Calculated properties

| crystal | space group | system | measured | functional | volume [Å³/atom] |
|---|---|---|---|---|---|
| Ge3Sn3Se2Te4 | C2/m | - | - | PET-MAD-S 1.6 (machine-learned potential) | 28.9 |
| Ca2SrSSe2 | Immm | - | - | r²SCAN | 26.6 |
| KInSe2 | I-4m2 | - | KInSe2 (C2/c): volume 31.17 Å³/atom (diffraction) | rev-vdW-DF2 | 29.4 |
| CrCo3 | Pm-3m | - | - | GGA-PBEsol | 10.1 |
| mercury aluminum gallium selenide Hg2Al3GaSe4 | Cm | - | - | GGA-PBEsol | 26.7 |
| Sn | P21/m | - | Sn (I41/amd): volume 27.05 Å³/atom (diffraction) | GGA-PBEsol | 36.0 |
| rock-salt TiN | Fm-3m | +1% biaxial strain in the (001) plane | unstrained TiN (Fm-3m): volume 9.49 Å³/atom (diffraction) | PET-MAD-S 1.6 (machine-learned potential) | 9.7 |
| Ta-W compound TaW7 | P4/mmm | - | - | EAM (force field) | 16.1 |
| ordered Sn0.5Si0.5O2 | Cmmm | +2% uniaxial strain parallel to [001] | - | SCAN | 9.9 |
| Al2BP2As | P3m1 | - | - | rMS-RPBEl | 18.7 |
| Ni-Pt-Cu-Ga compound NiPt2Cu2Ga | P2/m | - | - | HSEsol | 12.7 |
| Hf-Ru-Pt compound HfRu4Pt | F-43m | - | - | SevenNet-l3i5 (machine-learned potential) | 15.7 |
| Zn-Pd-Cu compound ZnPd2Cu | Fm-3m | (110) plane strained biaxially by +1.6% | - | GGA-PBEsol | 13.5 |
| Ba3Al2MoO9 | P-3m1 | - | - | rMS-RPBEl | 12.6 |
| Zr-Co-Al compound Zr2Co3Al | R-3m | - | - | r²SCAN | 14.2 |
| Mg-Sc-Pt compound MgSc3Pt2 | P4/mmm | - | - | HISS | 19.2 |
| CdZn2Ge3As6 | C2 | - | - | optB88-vdW | 25.1 |
| Mo-Pd-Ir compound MoPd2Ir | Cmcm | - | - | HSE | 14.5 |
| Co2InGe2 | P-3m1 | - | - | DFT-LDA | 14.5 |
| BaCO3 | R3m | (0001) plane strained biaxially by +1% | unstrained BaCO3 (Pnma): volume 15.19 Å³/atom (diffraction) | MACE-MPA-0+D3(BJ) (machine-learned potential) | 15.6 |
| SrBaGe4As4 | P2/m | - | - | DFT-LDA | 23.6 |
| Y-Pd compound YPd7 | Fm-3m | - | - | GFN1-xTB (tight binding) | 16.7 |
| GaIn4As3Bi2 | R3m | - | - | GGA-PBEsol | 30.7 |
| Rb2PdS2 | Immm | - | - | PET-OMat-S+D3(BJ) (machine-learned potential) | 25.8 |